{"compound": "LaLiOS", "space_group": "P4/nmm", "method": "DFT-PBE", "volume [Å³/atom]": 18}
{"compound": "KLaTiO4", "space_group": "P4/nmm", "method": "SevenNet-0 (machine-learned potential)", "volume [Å³/atom]": 15, "measured": "volume 14.20 Å³/atom (298 K, diffraction)"}